DFT results

[DFT (r2SCAN)] orthorhombic BeS2 [Cccm]: bulk modulus B = 41 GPa
[PET-OMAD-S (machine-learned potential)] hexagonal YTe [P63/mmc]: bulk modulus B = 62 GPa; vs measured: YTe (Fm-3m): bulk modulus = 67 GPa (powder, high-pressure energy-dispersive XRD)
[DFT (PBE)] cubic RuCaO3 [Pm-3m]: bulk modulus B = 165 GPa
[GFN1-xTB (tight binding)] TiO2 [P3121]: bulk modulus B = 59 GPa; vs measured: TiO2 (rutile, P42/mnm): bulk modulus = 216 GPa (298 K)